First-principles data

With SCAN, we obtain for B6P (0001) (space group R-3m) (film thickness 7.9 Å) a CBM depth below vacuum of 4.20 eV. Calculations on K4ZnP2 (11-20) (space group R-3m) (film thickness 13.9 Å) with PBE yield an ionization potential of 2.15 eV. Calculations on a 2D sheet of TaSnSe4 (space group P2/m) (1-layer-thick film) with vdW-DF-C09 yield a formation energy of -0.47 eV per atom. Calculations on TiSn3O8 (space group C222) with PBE yield a V/N of 13.6 Å³/atom. Calculations on a 2D sheet of BiSbSe3 (space group R3m) (3 ML) with r²SCAN+rVV10 (remark: doubtful) yield an ionization potential of 5.35 eV. With r²SCAN+D3(BJ), we obtain for a P-for-S substitution (next to 1 Mo and 2 W) in WMo2ReS8 (space group Pmm2) (12.5% P-doped) a length of lattice vector a of 3.190 Å, a cell parameter along the b axis of 11.85 Å, a c of 5.502 Å, a ⟨d_NN⟩ (dopant site, 3-fold coordination) of 2.413 Å and a change in average atomic volume of -2.967 %. With r2SCAN, we obtain for a neutral O vacancy (next to 1 Mg, 1 Si and 2 Zn) in MgZnSiO4 (space group Imma) (supercell of 28 atoms) an average outward displacement of the defect's nearest neighbors of -0.129 Å and a maximum host-atom displacement of 0.273 Å. With optB88-vdW, we obtain for neutral La on the Al site in Li2LaAl (space group Fm-3m) (supercell size: 32 atoms, reference: pure elements) (remark: doubtful: it includes the strain energy of another functional's geometry) an energy of formation of 2.57 eV. Calculations on a (001) film of In (about 13 Å thick) with LDA yield a WF of 4.07 eV. Calculations on HfMoZrTi2N5 (space group Cm) with PBE (remark: doubtful: it includes the strain energy of another functional's geometry) yield a formation energy of -1.64 eV per atom. Calculations on SnCdTe2 (11-20) (space group R-3m) (film thickness 8.6 Å) with PBE+D3(BJ) yield a density of states within about 0.2 eV of the Fermi energy of 0.123 states/eV per atom. Calculations on Te5Se (space group C2) with rVV10 yield a polycrystalline shear modulus in the Voigt-Reuss-Hill approximation of 15.41 GPa, an E_VRH of 38.97 GPa, an alloy formation energy referenced to the P3121 phases of tellurium and selenium of -2.084 meV per atom, a polycrystalline Poisson's ratio ν (Hill average) of 0.264, a polycrystalline longitudinal sound velocity of 2.873 km/s and a transverse acoustic velocity v_T in polycrystalline form of 1.626 km/s. Calculations on CsCl-type TiOs with TPSS yield a density of states within about 0.4 eV of the Fermi energy of 0.204 states/eV per atom. With GFN1-xTB (tight binding), we obtain for a N substitutional in 3R graphite (C) (1 in every 32 substituted) a calculated E_LUMO − E_HOMO of 0.000 eV. With PBE, we obtain for a P-for-Te substitution in MnNiSeTe (space group P3m1) (25% P-doped) a length of lattice vector a of 3.799 Å, a c of 5.705 Å, a ⟨d_NN⟩ (dopant site, 6-fold coordination) of 2.302 Å and a change in average atomic volume of -5.297 %. With PBE+D3(BJ), we obtain for NaBiSSe (space group R3m) an effective mass of electrons of 0.20 m_0. With AM05, we obtain for RhCo (space group R-3m) a total magnetic moment per atom of 1.13 Bohr magnetons per atom. Calculations on TaNbAs4 (space group Cm) with PBEsol (remark: without LO-TO splitting) yield a top zone-centre optical mode of 290 cm-1. With PBEsol, we obtain for a Ga-for-Si substitution in Mg2SnSiN4 (space group I-4) ((001)-oriented, in-plane biaxial strain of +3%, 1 of 4 sites doped) a length of lattice vector a of 4.852 Å, a c of 8.525 Å, a ⟨d_NN⟩ (dopant site, 4-fold coordination) of 1.941 Å and a change in average atomic volume of 1.491 %. With optB88-vdW, we obtain for rhombohedral WS2 a harmonic mean of the directional hole effective masses of 0.668 m_0. Measurements on WS2 (single layer, P63/mmc) find a hole mass of 0.4 m_e (monolayer, film, 110 K, ARPES). With PBEsol, we obtain for Ga5AsSb4 (1 0 0) (space group I-4) (film thickness 14.3 Å) a calculated VBM–CBM gap of 0.60 eV. In the lab, bulk GaAs0.2Sb0.8 (alloy, F-43m) shows a band gap of 0.68 eV (polycrystal, 300 K, optical). Calculations on a Cl-for-O substitution (next to 1 Hf and 1 Ti) in Pb2HfTiO6 (space group Pmm2) (16.7% Cl-doped) with HSE06 yield a calculated maximum gap around the Fermi energy of 1.419 eV and a calculated E_LUMO − E_HOMO of 0.188 eV. Calculations on fluorite-type PtAl2 (1 1 1) (space group Fm-3m) (film thickness 13.6 Å) with MS2 (remark: doubtful) yield a density of states within about 0.2 eV of the Fermi energy of 0.433 states/eV per atom. Calculations on Nb5Te4 (space group I4/m) with PBEsol yield a length of lattice vector a of 10.27 Å, a c of 3.626 Å, a calculated density of 8.466 g/cm^3, a mean nearest-neighbor separation of 2.776 Å and a shortest nearest-neighbor distance of 2.756 Å. Measurements on it find a = 10.231, c = 3.719 Å (Ti5Te4 type). With SevenNet-0 (machine-learned potential), we obtain for the (010) surface of AgCu4Al5 (space group Cm) (8.2 Å film) a surface energy per unit area of 0.93 J/m^2. Calculations on Au5CuSn6 (space group C2/m) with PBEsol yield a lowest ω_opt(Γ) (< 0 if imaginary) of 31.63 cm-1. Calculations on rock salt SrSe (1 1 0) (film thickness 15.4 Å) with LDA yield an ionization potential of 4.32 eV. With Stillinger-Weber (force field), we obtain for ZnHgSTe (space group R3m) a V/N of 26.6 Å³/atom. Calculations on CdZnCl4 (space group C2/m) with PBE+D3(BJ) yield an effective mass of electrons of 0.38 m_0. With PBEsol, we obtain for β-quartz GeO2 (space group P6222) a V/N of 16.4 Å³/atom. Experimentally, GeO2 (P42/mnm) has a volume of 9.20 Å³/atom (diffraction). With LDA, we obtain for L10 NiCu a mean Fermi speed of 2.794 10⁵ m/s. Calculations on the (100) surface of TaNbN2 (space group Imm2) (8.8 Å film) with PBEsol yield a mean nearest-neighbor separation of 2.140 Å, a film thickness measured between the outermost atomic centers of 7.177 Å and a shortest nearest-neighbor distance of 2.038 Å.